2H-SiC (P63mc); r²SCAN (remark: without LO-TO splitting); highest phonon wavenumber at q = 0 (without LO–TO splitting): 847 cm⁻¹; vs lab value: SiC (3-layer polytype, F-43m): highest zone-centre phonon 795 cm⁻¹ (Raman)
rutile VO2, +2.4% (110) biaxial strain, out-of-plane dimension fixed; PET-OMat-S (machine-learned potential) (remark: doubtful: it relaxed to a cell whose proportions differ from the given one's by over 8%); strain energy Es: 19.80 meV/atom; mean in-plane normal stress in the tension-positive convention: 12.14 GPa